First-principles data

BLYP run on ferberite (FeWO4) (P2/c) (remark: in its own antiferromagnetic order) finished: net moment = 0.00 μB/atom
HSEsol run on Bi2Hg3S2Cl8 (C2/m) finished: volume = 26.4 Å³/atom; vs measured: volume = 26.40 Å³/atom (293 K, diffraction)
B3LYP run on barium hexaferrite (BaFe12O19) (No. 194) finished: theoretical band gap = 2.72 eV
optB88-vdW run on heazlewoodite (nickel subsulfide) finished: spin moment of Ni = 0.00 μB
r2SCAN meta-GGA run on FeBaSi4O10 (No. 130) finished: elastic constant C33 = 94.3 GPa, elastic constant C44 = 19.1 GPa, elastic constant C66 = 46.0 GPa
B3LYP run on olivine lithium magnesium phosphate finished: static permittivity = 8.2; vs measured: static permittivity = 6.4 (ceramic, sintered at 950 C for 2 h)
r2SCAN0 run on zinc aluminate spinel (No. 227) finished: theoretical least direct gap = 7.34 eV
DFT (PBE) run on Ta2K3AsSe11 (No. 9) finished: theoretical least direct gap = 1.22 eV
HSE06+D3 run on Nd2Zr2O7 (Fd-3m) finished: highest phonon at Γ with LO-TO splitting = 780 cm⁻¹
HSE06+D3 run on 211 MAX phase AlNb2C (remark: the same as without the splitting, since it is a metal in HSE06+D3) finished: highest phonon at Γ with LO-TO splitting = 686 cm⁻¹
RPBE run on face-centered tetragonal indium finished: longitudinal speed of sound = 2.34 km/s, transverse speed of sound = 0.785 km/s, Debye temperature = 85.6 K; vs measured: longitudinal speed of sound = 2460 m/s, or 2.46 km/s (A6 (tetragonal)), transverse speed of sound = 0.71 km/s (A6 (tetragonal)), Debye temperature = 109 K (tetragonal)
HSE06+D3 run on CdCeCsSe3 (No. 63) finished: volume = 31.4 Å³/atom; vs measured: volume = 32.91 Å³/atom (153 K, diffraction)
HSE06+D3 run on NZP-type RbTi2P3O12 finished: energy of formation = -2.72 eV/atom
PBE+U run on ytterbium orthovanadate (YbVO4) (No. 141) finished: spin moment of Yb = 0.81 μB
DFT-LDA run on InBiBa2S5 (No. 36) finished: theoretical band gap = 1.30 eV; vs measured: band gap = 1.55 eV (UV-vis-NIR optical absorption)
DFT (PBE) run on half-Heusler HfNiSn (F-43m) finished: volume = 19.1 Å³/atom; vs measured: volume = 18.76 Å³/atom (diffraction)
LAK run on thallium chloride (TlCl) (No. 221) (remark: without LO-TO splitting) finished: top optical phonon = 47 cm-1; vs measured: zone-centre TO phonon = 63 cm⁻¹ (infrared reflectivity oscillator fit)
revTPSS run on sulvanite copper niobium selenide (No. 215) finished: lattice constant a = 5.612 Å; vs measured: a = 5.654 Å (powder)
B3LYP run on Ni3P (I-4) finished: spin moment of Ni = 0.00 μB
DFT (PBEsol) run on titanium oxybromide (TiOBr) (No. 59) finished: net moment = 0.00 μB/atom
r2SCANh run on rocksalt silver bromide (remark: of the electrons alone, at long wavelengths) finished: refractive index = 2.20, birefringence = 0.000; vs measured: refractive index = 2.2 (infrared)
revPBE run on RbH3Se2O6 (No. 19) finished: energy of formation = -0.94 eV/atom
HSE06+D3 run on In2EuAs2 (No. 194) finished: volume = 26.6 Å³/atom; vs measured: volume = 27.42 Å³/atom (90 K, diffraction)
PBE+D3 run on VPbO3Cl (No. 62) finished: energy of formation = -1.92 eV/atom